Compound & Space group & Case & Method & Remark & Result & expt. \\
\hline
Hf2ZrVO8 & Pmm2 & - & PBE & - & mean atomic volume 10.9 Å³ per atom & - \\
Sc2O3 & R-3c & -1% uniaxial strain along [1-100] & r2SCAN & - & lowest q = 0 optical phonon frequency ν_opt (minus sign if imaginary) 208.8 cm^-1 & - \\
ordered Si1.5Ge0.5C & No. 25 & -0.8% biaxial strain in the (010) plane & PET-OMat-S (machine-learned potential) & - & mean atomic volume 13.4 Å³ per atom & - \\
MgPb4S3Se2 & Cm & - & r2SCAN & - & mean atomic volume 26.1 Å³ per atom & - \\
TiNbC2 & No. 123 & - & PBE & - & formation energy -0.79 eV atom⁻¹ & - \\
TiNb & No. 166 & at 5 GPa & PBE & - & relative change in volume ΔV/V0 -3.391 % & - \\
ThOs2Ge2 & No. 139 & - & PBEsol & - & formation energy -0.45 eV atom⁻¹ & - \\
Se & No. 221 & started as R-3m & LDA & - & mean atomic volume 21.3 Å³ per atom & Se (P21/c): volume 29.81 Å³/atom (299 K, diffraction) \\
Zn2ScAl3O8 & No. 166 & - & optB86b-vdW & - & calculated band-gap energy 3.69 eV & - \\
zinc-blende GeC & F-43m & - & revTPSS & doubtful: it includes the strain energy of another functional's geometry & ΔE (vs. P3m1 phase) 0.84 meV per atom & - \\
AlB3N4 & P-43m & +4.5% uniaxial strain along [111], other dimensions held & PBE & - & total energy per atom referenced to zero strain 26.75 meV per atom; uniaxial stress (+ tensile, − compressive) 25.21 GPa & - \\
MgGeSe2 & No. 99 & - & rVV10 & - & formation energy -0.43 eV atom⁻¹ & - \\
CrNbN2 & No. 156 & - & MACE-MPA-0 (machine-learned potential) & - & Hill-averaged shear modulus GH 57.65 GPa; VRH-averaged elastic modulus E 156.4 GPa; elastic stiffness coefficient c11 271.7 GPa; elastic stiffness coefficient c12 162.8 GPa; elastic stiffness coefficient c13 129.8 GPa; elastic stiffness coefficient c33 255.6 GPa & - \\
Bi2TiMoO8 & No. 5 & - & PBE & - & formation energy -1.97 eV atom⁻¹ & - \\
NaInW2O8 & P2/c & P2/c order with 0% unlike pairs & PBEsol & - & formation energy -2.11 eV atom⁻¹ & - \\
Pb2SnHgTe4 & No. 123 & +4.5% biaxial strain in the (110) plane, other dimensions held & PET-MAD-S 1.6 (machine-learned potential) & - & total energy per atom referenced to zero strain 34.48 meV per atom; average in-plane stress (σxx + σyy)/2 (tensile > 0) 3.289 GPa & - \\